Within rev-vdW-DF2, Pb$_2$InPO$_6$ in Pmm2 is found to have a theoretical minimum direct band gap of 1.259 eV.
rock salt cesium hydride in Fm$\bar{3}$m was studied in HSE06@PBE, where its theoretical minimum direct band gap equals 3.120 eV. In experiments on CsH (Fm-3m), the band gap is 4.4 eV (at zero pressure).
Within r2SCAN meta-GGA, AuBS$_2$ in I$\bar{4}$2d is found to have a theoretical minimum direct band gap of 1.695 eV.
Within HSE06@PBE, a sheet of HfZrS4 is found to have a theoretical minimum direct band gap of 2.080 eV.
Within PBE0@PBE, MgCdZn$_2$O$_4$ in P$\bar{4}$2m is found to have a theoretical minimum direct band gap of 3.030 eV.
B1 lead sulfide (ε$_{biax}$ = +2.25% in the (001) plane, all other strains zero) was studied in GW (G₀W₀@PBE), where its theoretical minimum direct band gap equals 0.935 eV. Experiment gives unstrained PbS (rocksalt, Fm-3m) a smallest direct gap of 0.41 eV (300 K, direct).
W$_3$MoS$_2$Se$_6$ in Pm was studied in HSE06@PBE, where its theoretical minimum direct band gap equals 1.620 eV.
Within HSE06@PBE, ordered Ga$_{0.375}$Al$_{0.625}$N in P3m1 (P3m1-type order, 25% pairs of dissimilar atoms) is found to have a theoretical minimum direct band gap of 4.245 eV.
Within GW (G₀W₀@PBE), Ga$_2$AlP$_3$ in P3m1 is found to have a theoretical minimum direct band gap of 2.606 eV.
KInHf$_2$O$_6$ in P4/mmm (at p = 5 GPa) was studied in DFT (PBEsol), where its theoretical minimum direct band gap equals 0.417 eV.
MgZn$_2$O$_3$ in Cm (uniaxial strain ∥ [010]: -1%) was studied in HSE06@PBE, where its theoretical minimum direct band gap equals 3.135 eV. Measurements on MgZn2O3 (alloy, P63mc) find a band gap of 3.99 eV (film, optical transmission).
Within HSE06 hybrid DFT, YGaN$_2$ in P3m1 (under biaxial strain of -2.4% in the (0001) plane) is found to have a theoretical minimum direct band gap of 2.618 eV.
titanium dioxide (anatase) (under biaxial strain of -1.2% in the (001) plane) was studied in GW (G₀W₀@PBEsol), where its theoretical minimum direct band gap equals 4.063 eV. In the lab, unstrained TiO2 (anatase, I41/amd) shows a smallest direct gap of 3.5 eV.
Within HSE06 hybrid DFT, In2BP3 in P3m1 is found to have a theoretical minimum direct band gap of 0.526 eV.
In2SeS in P-6m2 (-1.5% biaxial strain in the (0001) plane) was studied in PBE0@PBE, where its theoretical minimum direct band gap equals 2.143 eV.
Al$_2$B$_3$N$_5$ in Fmm2 was studied in HSE06@PBE, where its theoretical minimum direct band gap equals 4.524 eV.
ordered Hf$_{0.5}$Zr$_{0.5}$O$_2$ in P$\bar{4}$m2 (at p = 3 GPa) was studied in HSE06@PBE, where its theoretical minimum direct band gap equals 6.447 eV.
Ca$_2$AuAs in Fm$\bar{3}$m (under biaxial strain of -1.5% in the (110) plane) was studied in HSE06 hybrid DFT, where its theoretical minimum direct band gap equals 0.399 eV.
Within HSE06@PBE, zinc blende hafnium carbide in F$\bar{4}$3m (remark: doubtful: the step to a band edge, which was taken from another method's bands, may not hold here) is found to have a theoretical minimum direct band gap of 0.917 eV.
Within DFT (PBEsol), ordered Mg$_{0.5}$Zn$_{0.5}$Se in P3m1 is found to have a theoretical minimum direct band gap of 1.490 eV.
Within DFT-LDA, Tl2SnCl6 in Fm-3m (-2.4% biaxial strain in the (001) plane) is found to have a theoretical minimum direct band gap of 1.373 eV.
LiLaW$_2$Se$_8$ in I$\bar{4}$ was studied in HSE06@PBE, where its theoretical minimum direct band gap equals 1.175 eV.
Within HSE06@PBE, KLi$_2$BN$_2$ in I4/mmm (under biaxial strain of +1% in the (110) plane) is found to have a theoretical minimum direct band gap of 5.241 eV.
Within DFT (PBE), tantalum pentoxide in I4/mmm (at p = 10 GPa) is found to have a theoretical minimum direct band gap of 1.898 eV. In the lab, Ta2O5 (Amm2) at ambient pressure shows a band gap of 4.0 eV (powder, diffuse reflectance).
CuAu-ordered Ga$_{0.5}$In$_{0.5}$P (at p = 1.5 GPa) was studied in PBE0@PBE, where its theoretical minimum direct band gap equals 2.401 eV. Experimentally, Ga0.5In0.5P (alloy, F-43m) at ambient pressure has a band gap of 1.98 eV.
Within GW (G₀W₀@PBE), LiMgAs in F-43m (+1.5% uniaxial strain along [001], other dimensions held) is found to have a theoretical minimum direct band gap of 2.422 eV.
Within DFT (PBEsol), ordered Ga$_{0.5}$Al$_{0.5}$N in P3m1 is found to have a theoretical minimum direct band gap of 2.696 eV.
Within HSE06@PBE, monoclinic lithium metaborate (uniaxial strain ∥ [001]: -0.75%) is found to have a theoretical minimum direct band gap of 7.510 eV. In the lab, unstrained LiBO2 (P21/c) shows an optical gap of 7.56 eV (vacuum-UV transmission cutoff).
tin telluride in P6$_3$/mmc was studied in HSE06@PBE, where its theoretical minimum direct band gap equals 0.700 eV. When SnTe (Fm-3m) is measured, the band gap is 0.2 eV.
A sheet of Bi2Te3 (+1% biaxial strain in its plane) was studied in DFT (PBE), where its theoretical minimum direct band gap equals 1.170 eV.
Within HSE06 hybrid DFT, Sc$_5$YN$_6$ in C2/m is found to have a theoretical minimum direct band gap of 1.296 eV.
Within WC, hexagonal yttrium orthoaluminate (at p = 4 GPa) is found to have a theoretical minimum direct band gap of 4.060 eV.